Computed values

crystal; space group; functional; volume [Å³/atom]; measured
CaFe2O2(PO4)2; Fddd; r²SCAN+U; 10.9; -
Cs2CrPu2S6; C2/m; r²SCAN+rVV10; 29.1; -
BaLa2Zn3; P4/mmm; r2SCAN meta-GGA; 28.6; -
NiCoGeO4; Imma; r²SCAN+U; 10.2; -
TmCo3B2; P6/mmm; r2SCAN meta-GGA; 10.5; volume = 10.85 Å³/atom (diffraction)
Zr9Mo4Ru; P63/mmc; r2SCAN meta-GGA; 20.4; -
AcMn2O6; P-31m; r²SCAN+U; 12.7; -
LiMo3O4(PO4)3; P-1; r²SCAN+U; 12.8; volume = 12.80 Å³/atom (diffraction)